First-principles data

With HSEsol, we obtain for C4HClN2S2 (space group P21/c) (at 1.5 GPa) a calculated VBM–CBM gap of 2.17 eV.
With PBEsol, we obtain for NdNi4Cu (space group Cmmm, orthorhombic) (+1.5% biaxial strain in the (001) plane) a calculated VBM–CBM gap of 0.00 eV.
Calculations on FeBiO4 (space group I41/a) (at 6 GPa) with LDA yield a calculated VBM–CBM gap of 0.00 eV.
Calculations on C42H24N16Te2 (space group P-1) with r2SCAN+rVV10 (remark: doubtful: the cell isn't fully relaxed) yield a mean atomic volume of 11.8 Å^3/atom.
Calculations on MgSnSi2O6 (space group R-3, rhombohedral) with HSE06 yield a calculated E_g^dir of 3.815 eV.
With SOGGA, we obtain for Au5CoNi2 (space group I4/mmm) a net magnetic moment μ of 0.33 Bohr magnetons per atom.
With r2SCAN+D3(BJ), we obtain for P4Te3 (space group R-3m) a crystallographic density D_x of 5.398 g/cm3, an average nearest-neighbor distance ⟨d_NN⟩ of 2.632 Å, an a of 3.778 Å, a lattice parameter c of 75.65 Å and a mean first-shell distance at the P site of 2.649 Å.
With PBEsol, we obtain for Y2Nb2CSi2 (space group C2/m) (on the lattice of Y2Cr2CSi2) a N(E) within ~0.2 eV of E_F of 0.710 states/eV per atom.
With PBEsol+SOC, we obtain for SmAgTe2 (space group R-3m, rhombohedral) a net magnetic moment μ of 1.29 Bohr magnetons per atom.
With PET-OMat-S (machine-learned potential), we obtain for PdCu (space group Pnma, orthorhombic) a mean atomic volume of 13.7 Å^3/atom. When PdCu (Pm-3m) is measured, the volume is 13.34 Å³/atom (diffraction).
With PET-OMat-S (machine-learned potential), we obtain for CrVF6 (space group R-3, rhombohedral) a Voigt–Reuss–Hill shear modulus of 37.86 GPa, a Young's modulus (Voigt–Reuss–Hill average) of 77.68 GPa, an elastic stiffness c11 of 65.68 GPa, an elastic stiffness c12 of -19.77 GPa, an elastic stiffness c13 of 23.73 GPa and an elastic stiffness c33 of 98.42 GPa.
With HSE06, we obtain for InB2N3 (space group P6_3/m, hexagonal) (remark: doubtful: it includes the strain energy of another functional's geometry) an E_f of -0.53 eV atom⁻¹.
With PBEsol, we obtain for GaAl5P4As2 (space group Cm, monoclinic) an E_f of -0.49 eV atom⁻¹.
With TM, we obtain for InGa2Al2P5 (space group C222) a hole conductivity effective mass (directional harmonic mean) of 0.312 m0.
Calculations on W3Ti2Si2C7 (space group R3m) (at 6 GPa) with BEEF-vdW (remark: doubtful: the average over energy may be far from the value at the Fermi level itself, and can even change the other way) yield a N(E) within ~0.4 eV of E_F of 0.399 states/eV per atom.
Calculations on Nb4Mo3Ni2 (space group P-3m1) (on the lattice of Nb4Mo3Ru2) with PBEsol yield a N(E) within ~0.2 eV of E_F of 1.182 states/eV per atom.